First-principles data

compound, space group, functional, volume per atom [Å³/atom], experimental value
Cs2AcBiTe4, P2/m, r²SCAN, 44.3, -
tetragonal Hf3Au4, I4/mmm, HSE06, 18.9, -
monoclinic CaIrB, C2/m, GGA-PBEsol, 17.6, -
orthorhombic IrPdCoNiSi2, Pmm2, SevenNet-l3i5 (machine-learned potential), 12.6, -
Sr4Pt2Cd6Al7Ga, I-42m, GGA-PBEsol, 22.3, -
tetragonal Ti5NiGa4, P4/mmm, MACE-MPA-0 (machine-learned potential), 15.2, -
monoclinic BiSb3S2Se2Te2, Pm, HSE06+D3, 28.6, -
monoclinic HfSi, C2/c, r²SCAN, 16.9, HfSi (Pnma): volume = 16.97 Å³/atom (diffraction)
rhombohedral SrW6S8, R-3, MACE-MPA-0 (machine-learned potential), 18.8, -
tetragonal PbSn2TeSe2, I4/mmm, MACE-MPA-0 (machine-learned potential), 30.5, -
monoclinic Y2FeC2, C2/m, GGA-PBEsol, 15.1, -
monoclinic Cu3SbTe2Se2, C2, GGA-PBEsol, 24.6, -
K2RuCl4Br2, I4/mmm, r2SCAN+D3(BJ)-ATM, 26.8, -
BaGe2, Cmmm, PET-OMAD-S (machine-learned potential), 27.5, BaGe2 (I41/amd): volume = 27.76 Å³/atom (diffraction)
orthorhombic GaAlAsSb, Pmm2, MACE-MPA-0 (machine-learned potential), 26.4, -
tetragonal Sr3PbBa2B2N6, I4mm, vdW-DF3-opt1, 18.6, -
pyrite-type IrO2, -, r²SCAN, 9.8, IrO2 (P42/mnm): volume = 10.68 Å³/atom (diffraction)
monoclinic Ba2Mg6In, C2/m, GGA-PBEsol, 29.4, -
Mg8In3, C2/m, MACE-MPA-0 (machine-learned potential), 23.1, -
hexagonal FrZnBi, P-6m2, r²SCAN, 40.4, -
monoclinic BaCu2Al, C2/m, HSE06, 23.5, -
triclinic BaCuO4, P-1, r²SCAN, 14.3, -
monoclinic Ga8AsP3Sb4, C2/m, GGA-PBEsol, 20.0, -
monoclinic Na2NiO3, C2/m, HSE06, 10.0, -